Computed values

NbNi$_3$ (Pmmn), single point on the r2SCAN geometry
functional: RPA
formation energy per atom: -0.3 eV per atom
experimental value: formation enthalpy = -130 kJ/mol (give or take 0.049, by calorimetry)

Ca$_2$Fe$_2$O$_5$ (Pnma)
functional: DFT-r2SCAN
formation energy per atom: -2.4 eV per atom
experimental value: formation enthalpy = -511.3 kcal/mol (298 K)